First-principles data

GeSi3 (space group Fmm2) by PET-OMat-S (machine-learned potential) => volume 22.3 Å^3/atom
copper, -2.4% biaxial strain in the (001) plane, other dimensions held by WC => mean density of states in a window of roughly ±0.2 eV centred on EF 0.289 states/eV per atom, mean carrier speed at the Fermi energy 11.04 10⁵ m/s, isotropically averaged Drude plasma energy 9.323 eV, in-plane Drude plasma frequency 9.317 eV, intraband plasma energy for polarisation parallel to the c axis 9.336 eV, product of resistivity and electron mean free path, averaged over directions 6.291 10⁻¹⁶ Ω m² [lab value: unstrained Cu (Fm-3m): plasma energy = 8.9 eV, plasma energy = 9.04 eV (unscreened Drude value), plasma energy = 9 eV (approximate, Drude plasma energy)]
SrCaS2 (space group P4/mmm) by DFT (PBEsol) => κl,avg (300 K) 10.31 W m-1 K-1, κL perpendicular to c at room temperature 10.71 W m-1 K-1, c-axis lattice thermal conductivity at room temperature 9.530 W m-1 K-1, orientation-averaged phonon thermal conductivity at room temperature for isotopically pure material 10.50 W m-1 K-1
B2 PtAl (space group Pm-3m) by DFT (PBEsol) => mean density of states in a window of roughly ±0.4 eV centred on EF 0.338 states/eV per atom, maximum zone-centre phonon frequency ω_max of the modelled cell 285.5 cm^-1
LaRhGe3 (space group I4mm) by PET-OMat-S (machine-learned potential) => formation energy per atom -0.76 eV/atom
BaMg2Bi2 (space group P-3m1) by DFT (PBEsol) => volume 33.3 Å^3/atom [lab value: volume = 33.63 Å³/atom (diffraction)]
Zr2RuC (space group P63/mmc) by DFT (PBEsol) => formation energy per atom -0.50 eV/atom
rhombohedral perovskite lanthanum aluminate, at 1.5 GPa by DFT (PBEsol) => ΔV/V0 -0.749 %
BaAuSb (space group P6_3/mmc) by DFT (PBEsol) => calculated bandgap energy 0.00 eV
BeCdZnTe3 (space group P3m1) by PBEsol+D3(BJ) => directionally averaged hole effective mass (harmonic mean) 0.253 mₑ
potassium vanadium trifluoride (space group Pm-3m), on the lattice of KMgF3 by MACE-MPA-0+D3(BJ) (machine-learned potential) (remark: without LO-TO splitting) => ω_max(Γ) 650 cm^-1
B2 cobalt aluminide (space group Pm-3m), -1.6% biaxial strain in the (001) plane by r2SCAN meta-GGA => volume 11.0 Å^3/atom
LiPt7 (space group Fm-3m) by r2SCAN meta-GGA => electron-phonon coupling strength λ 0.491, mean free path of electrons at room temperature 5.983 nm
MoSiAs (space group P4/nmm) by r2SCAN meta-GGA => calculated density 7.169 g/cm3, average nearest-neighbor distance ⟨dNN⟩ 2.561 angstrom, cell parameter a 3.461 angstrom, c 7.694 angstrom, mean distance between the molybdenum site and the 9 closest atoms 2.643 angstrom
PbAg2S2 (space group P-3m1) by DFT (PBE) (remark: doubtful: the gap is so narrow that the bands may be inverted) => me* 0.14 mₑ
Ti2NbCN2 (space group I4mm) by DFT (PBEsol) => formation energy per atom -1.41 eV/atom
LiMgPdSn (space group F-43m) by PET-OMAD-S (machine-learned potential) (remark: without LO-TO splitting) => ω_max(Γ) 344 cm^-1
AlBAs2 (space group R3m), +0.8% biaxial strain in the (0001) plane by DFT (PBEsol) => bulk modulus 86 GPa
ScAlN2 (space group R-3m), +1.6% biaxial strain in the (0001) plane by DFT-LDA => volume 9.7 Å^3/atom
zincblende aluminum phosphide (space group F-43m) by DFT (PBEsol) => maximum zone-centre phonon frequency ω_max of the modelled cell 433.9 cm^-1
Ag2CuTi (space group P3m1) by DFT-LDA => mean density of states in a window of roughly ±0.2 eV centred on EF 0.555 states/eV per atom, mean carrier speed at the Fermi energy 4.537 10⁵ m/s
HfZr2TiN4 (space group P4/mmm) by r2SCAN meta-GGA => formation energy per atom -1.89 eV/atom
TaGaN2 (space group P3m1), on the lattice of TaAlN2 by DFT (PBEsol) => ρλ figure of merit for basal-plane transport 14.64 10⁻¹⁶ Ω m², ρ × λ parallel to the c axis 10.38 10⁻¹⁶ Ω m²
titanium orthosilicate (space group Cmmm) by DFT (PBEsol) => S-wave velocity of the polycrystalline material 5.959 km/s, Debye temperature derived from elastic moduli 945.1 K